First-principles data

PBEsol gives SrZrO3 in P4mm a density of 5.344 g/cm³, a mean distance to the nearest neighbour of 2.160 Å, a lattice constant a of 4.108 Å, a lattice constant c of 4.177 Å and a mean distance from the Sr site to its 4 nearest neighbours of 2.667 Å. In experiments on SrZrO3 (Pnma), the density is 5.48 g/cm³. PBE predicts that calcite-type GaBO3 in R-3c has a density of 4.785 g/cm³, a mean distance to the nearest neighbour of 1.512 Å, a lattice constant a of 4.627 Å, a lattice constant c of 14.43 Å and a mean distance from the Ga site to its 6 nearest neighbours of 2.023 Å. In experiments on it, a = 4.571, c = 14.192 Å (single crystal, 293 K, single-crystal X-ray diffraction). PBE gives K2AgFeH6 in P4/mmm a density of 3.334 g/cm³, a mean distance to the nearest neighbour of 1.938 Å, a lattice constant a of 3.670 Å, a lattice constant c of 9.170 Å and a mean distance from the Ag site to its 4 nearest neighbours of 1.835 Å. r²SCAN gives cubic ZrO2 a density of 6.209 g/cm³, a mean distance to the nearest neighbour of 2.204 Å, a lattice constant a of 5.089 Å and a mean distance from the Zr site to its 8 nearest neighbours of 2.204 Å. When it is measured, the density is 5.9 g/cm³ (cubic, stabilised with CaO) and a = 5.1 Å (fluorite). PBE predicts that δ1-MoN has a density of 8.995 g/cm³, a mean distance to the nearest neighbour of 2.184 Å, a lattice constant a of 2.869 Å, a lattice constant c of 2.848 Å and a mean distance from the Mo site to its 6 nearest neighbours of 2.184 Å. In experiments on it, a = 2.86, c = 2.8 Å (Bh (WC type)). In experiments on MoN (hexagonal), the density is 9.2 g/cm³ (298 K). PBEsol gives Nd2O2S in P-3m1 a density of 6.820 g/cm³, a mean distance to the nearest neighbour of 2.431 Å, a lattice constant a of 3.867 Å, a lattice constant c of 6.628 Å and a mean distance from the S site to its 6 nearest neighbours of 2.902 Å. Experiment gives Nd2O2S (P-3m1) a density of 6.22 g/cm³ and a = 3.946, c = 6.788 Å (powder XRD). PBE predicts that GeSiO4 in P1 (P1 chemical order, 25% hetero-pairs) has a density of 2.797 g/cm³ and a mean distance to the nearest neighbour of 1.681 Å. PBEsol predicts that BaSrTi2O6 in P4/mmm (P4/mmm chemical order, 67% hetero-pairs) (remark: doubtful: the cells may differ in a second way, such as a distortion that only some of them made, so their differences needn't come from the stated change) has a density of 5.671 g/cm³ and a mean distance to the nearest neighbour of 2.129 Å. rVV10 predicts that Sn2SeCTe5 in P3m1 has a density of 6.059 g/cm³, a mean distance to the nearest neighbour of 2.891 Å, a lattice constant a of 4.182 Å and a lattice constant c of 17.49 Å. LDA predicts that wurtzite AlP has a density of 2.401 g/cm³, a mean distance to the nearest neighbour of 2.350 Å, a lattice constant a of 3.833 Å, a lattice constant c of 6.298 Å and a mean distance from the P site to its 4 nearest neighbours of 2.352 Å. As measured, AlP (zincblende, F-43m) has a density of 2.38 g/cm³. r²SCAN predicts that TaZrTi2Si8 in Amm2 has a density of 5.492 g/cm³, a mean distance to the nearest neighbour of 2.513 Å, a lattice constant a of 7.192 Å, a lattice constant b of 3.565 Å, a lattice constant c of 13.97 Å and a mean distance from the Ta site to its 10 nearest neighbours of 2.741 Å. PBEsol gives NaLi2O3 in Amm2 a density of 2.335 g/cm³, a mean distance to the nearest neighbour of 1.811 Å, a lattice constant a of 4.113 Å, a lattice constant b of 10.40 Å, a lattice constant c of 5.643 Å and a mean distance from the O site to its first shell of neighbours of 1.520 Å. PBEsol predicts that InGa3O6 in R3 has a density of 6.708 g/cm³, a mean distance to the nearest neighbour of 1.956 Å, a lattice constant a of 5.131 Å, a lattice constant c of 13.68 Å and a mean distance from the Ga site to its 6 nearest neighbours of 2.015 Å. PBE gives SnSi3 in P-3m1 a density of 3.521 g/cm³, a mean distance to the nearest neighbour of 2.434 Å, a lattice constant a of 4.052 Å, a lattice constant c of 13.47 Å and a mean distance from the Sn site to its 4 nearest neighbours of 2.567 Å. PBE+D3(BJ) gives TiSSe in P3m1 a density of 4.461 g/cm³, a mean distance to the nearest neighbour of 2.476 Å, a lattice constant a of 3.415 Å, a lattice constant c of 11.71 Å and a mean distance from the Ti site to its 6 nearest neighbours of 2.477 Å. PBE predicts that W3Co2Ni in P-3m1 has a density of 15.11 g/cm³, a mean distance to the nearest neighbour of 2.496 Å, a lattice constant a of 4.220 Å, a lattice constant c of 5.187 Å and a mean distance from the W site to its 8 nearest neighbours of 2.617 Å. PBEsol gives HgAl3 in P-6m2 a density of 6.499 g/cm³, a mean distance to the nearest neighbour of 2.842 Å, a lattice constant a of 3.008 Å, a lattice constant c of 9.178 Å and a mean distance from the Hg site to its 12 nearest neighbours of 2.979 Å. r²SCAN gives In3GaAs4 in R3m a density of 5.472 g/cm³, a mean distance to the nearest neighbour of 2.571 Å, a lattice constant a of 4.244 Å, a lattice constant c of 41.67 Å and a mean distance from the As site to its 4 nearest neighbours of 2.602 Å. PBEsol gives CaIrO3-type NaNiF3 a density of 4.163 g/cm³, a mean distance to the nearest neighbour of 2.057 Å, a lattice constant a of 3.022 Å, a lattice constant b of 10.00 Å, a lattice constant c of 7.319 Å and a mean distance from the Ni site to its 6 nearest neighbours of 2.007 Å. As measured, it has a = 3.029, b = 10.053, c = 7.394 Å (293 K, diffraction, on the paper's own axes). PBE predicts that CoCuGa3 in P3m1 has a density of 7.549 g/cm³, a mean distance to the nearest neighbour of 2.445 Å, a lattice constant a of 4.123 Å, a lattice constant c of 4.955 Å and a mean distance from the Ga site to its first shell of neighbours of 2.735 Å. rev-vdW-DF2 predicts that SnPb4STe4 in R3m has a density of 7.653 g/cm³, a mean distance to the nearest neighbour of 3.157 Å, a lattice constant a of 4.506 Å, a lattice constant c of 55.16 Å and a mean distance from the Pb site to its 6 nearest neighbours of 3.215 Å. PBE predicts that TmSb in F-43m has a density of 5.574 g/cm³, a mean distance to the nearest neighbour of 3.041 Å, a lattice constant a of 7.023 Å and a shortest distance from Tm to another atom of 3.041 Å. PBEsol predicts that PbHgSeTe in P3m1 has a density of 7.110 g/cm³, a mean distance to the nearest neighbour of 2.810 Å, a lattice constant a of 4.378 Å, a lattice constant c of 8.642 Å and a mean distance from the Pb site to its 4 nearest neighbours of 3.088 Å. PBE predicts that K2NiF4-type K2MgF4 has a density of 2.735 g/cm³, a mean distance to the nearest neighbour of 2.205 Å, a lattice constant a of 4.032 Å, a lattice constant c of 13.33 Å and a mean distance from the Mg site to its 6 nearest neighbours of 2.020 Å. In experiments on it, the density is 2.88 g/cm³ (pycnometry) and a = 3.98, c = 13.179 Å (K2NiF4 type). PBEsol predicts that ZrGeO4 in Cmmm has a density of 5.663 g/cm³, a mean distance to the nearest neighbour of 1.942 Å, a lattice constant a of 6.537 Å, a lattice constant b of 6.679 Å, a lattice constant c of 3.060 Å and a mean distance from the Zr site to its 6 nearest neighbours of 2.077 Å. r²SCAN gives Al2NP in P-4m2 (Pm chemical order, 67% hetero-pairs) a density of 2.775 g/cm³ and a mean distance to the nearest neighbour of 2.063 Å. r²SCAN gives La2TiVO6 in Fm-3m a density of 6.472 g/cm³, a mean distance to the nearest neighbour of 2.113 Å, a lattice constant a of 7.857 Å and a mean distance from the V site to its 6 nearest neighbours of 1.988 Å. PBEsol predicts that CuIn3 in P6_3/mmc has a density of 7.820 g/cm³, a mean distance to the nearest neighbour of 2.825 Å, a lattice constant a of 6.778 Å, a lattice constant c of 4.355 Å and a shortest distance from Cu to another atom of 2.825 Å. PBE predicts that SiGe3O8 in Pmm2 has a density of 5.614 g/cm³, a mean distance to the nearest neighbour of 1.842 Å, a lattice constant a of 6.234 Å, a lattice constant b of 6.239 Å and a lattice constant c of 5.688 Å. PBEsol predicts that CuCd4As3 in P-6m2 has a density of 7.173 g/cm³, a mean distance to the nearest neighbour of 2.731 Å, a lattice constant a of 4.726 Å, a lattice constant c of 8.831 Å and a mean distance from the Cd site to its first shell of neighbours of 2.910 Å. r²SCAN gives α-CsSnI3 in Pm-3m (-1% uniaxial strain along [001]) a density of 4.348 g/cm³, a mean distance to the nearest neighbour of 3.365 Å, a shortest distance from Sn to its first shell of neighbours of 3.090 Å, a longest distance from Sn to its first shell of neighbours of 3.125 Å and a mean transverse strain of 0.114 %. PBE gives Ga4PAs2Sb in Amm2 a density of 4.918 g/cm³, a mean distance to the nearest neighbour of 2.464 Å, a lattice constant a of 4.107 Å, a lattice constant b of 8.229 Å, a lattice constant c of 11.62 Å and a mean distance from the Ga site to its 4 nearest neighbours of 2.518 Å.